formula & space group & case & theory & remark & result & measured \\
\hline
GaAl2Sb3 & Cm & (010) surface, 19.6 Å film & DFT-PBEsol & - & calculated minimum direct energy gap 0.702 eV & - \\
alpha-GaN (10-10) & - & 8.3 Å film & DFT-PBEsol & - & average nearest-neighbor distance ⟨dNN⟩ 1.875 Å; film thickness (nucleus to nucleus) 6.410 Å; closest atom–atom distance 1.814 Å & - \\
CuPt-type GaAs0.5Sb0.5 (11-20) & - & 8.3 Å film & DFT-PBE & - & ionization potential (IP) 4.69 eV & - \\
monoclinic Ti3MoSi2C6 (1 0 0) & #5 & 14.5 Å film & r2SCAN+D3(BJ)-ATM & - & average DOS within approximately ±0.2 eV of the Fermi level 0.293 states/eV per atom & - \\
YBi2O4Cl & P4/mmm & Sn substituting for Bi, 1 in 8 & DFT-r2SCAN & doubtful & calculated largest energy gap near the Fermi level 0.865 eV & undoped YBi2O4Cl (P4/mmm): band gap = 2.5 eV (powder, diffuse reflectance) \\
orthorhombic ordered AuBr0.5I0.5 & #38 & - & PBE+D3(BJ) & - & average DOS within approximately ±0.4 eV of the Fermi level 0.157 states/eV per atom & - \\
monoclinic Ta2Nb4CN2 & #5 & - & DFT-r2SCAN & - & cell volume per atom 13.6 A^3/atom & - \\
c-BN (1 1 0) & - & 10.3 Å film & PET-OMat-S (machine-learned potential) & - & surface energy per unit area 2.80 J/m² & - \\
orthorhombic MgFeF4 (1 0 0) & #65 & 10.0 Å film & HSEsol & - & highest spin magnetic moment among all atomic sites 3.465 μB & - \\
Al2BAs3 & P3m1 & (11-20) surface, 7.7 Å film & PW91 & doubtful: it includes the strain energy of another functional's geometry & surface energy per unit area 0.58 J/m² & - \\
rock-salt LiBr (0 0 1) & - & 10.8 Å film & HSE06@PBE & - & calculated minimum direct energy gap 6.111 eV & bulk LiBr (rock salt, Fm-3m): band gap = 7.6 eV (mostly low-temperature values) \\
monoclinic NbMoSe4 & #8 & 2D form, 3 layers & r2SCAN+D3(BJ)-ATM & - & average DOS within approximately ±0.2 eV of the Fermi level 0.536 states/eV per atom & - \\